At the r2SCAN meta-GGA level, YCuBi2 [P4/nmm] shows a cell volume per atom of 24.7 Å3/atom.
At the DFT (PBE) level, ZrF3 [Pm-3m] shows a cell volume per atom of 19.1 Å3/atom.
According to r2SCAN+U, Fe2NaF6 [P1, triclinic] has a cell volume per atom of 14.1 Å3/atom.
At the r2SCAN meta-GGA level, Os5Hf3Sc4 [P4/mmm, tetragonal] shows a cell volume per atom of 18.5 Å3/atom.
At the r2SCAN meta-GGA level, CuLi2F4 [C2/m, monoclinic] shows a cell volume per atom of 10.4 Å3/atom.
According to r2SCAN meta-GGA, B20 RuGe [P213] has a cell volume per atom of 14.3 Å3/atom.
According to DFT (PBE), V2Ta7O9 [P4/mmm, tetragonal] has a cell volume per atom of 12.2 Å3/atom.
At the r2SCAN meta-GGA level, NbBa2O3N [Cmcm, orthorhombic] shows a cell volume per atom of 16.3 Å3/atom.
At the DFT (PBE) level, VMnLiF6 [P312, trigonal] shows a cell volume per atom of 11.6 Å3/atom. In experiments on VMnLiF6 (P42nm), the volume is 11.72 Å³/atom (293 K, diffraction).
According to DFT (PBE), NbCrCa2O6 [P21/c, monoclinic] has a cell volume per atom of 11.7 Å3/atom.
At the HSE06 hybrid DFT level, Hg2TeI2 [P21, monoclinic] shows a cell volume per atom of 41.2 Å3/atom.
At the HSEsol level, AlInMgTe4 [I-4, tetragonal] shows a cell volume per atom of 32.9 Å3/atom.
According to r2SCAN meta-GGA, α-CsSb has a cell volume per atom of 48.3 Å3/atom. In experiments on it, the volume is 46.16 Å³/atom (diffraction).
According to r2SCAN meta-GGA, Pt2Li3 [R-3m, rhombohedral] has a cell volume per atom of 14.3 Å3/atom.
According to r2SCAN+rVV10, Lu2BaTe4 [C2/m, monoclinic] has a cell volume per atom of 37.2 Å3/atom. Measurements on Lu2BaTe4 (Pnma) find a volume of 33.78 Å³/atom (293 K, diffraction).
At the HSE06 hybrid DFT level, rutile FeF2 shows a cell volume per atom of 12.3 Å3/atom. As measured, it has a volume of 12.16 Å³/atom (diffraction).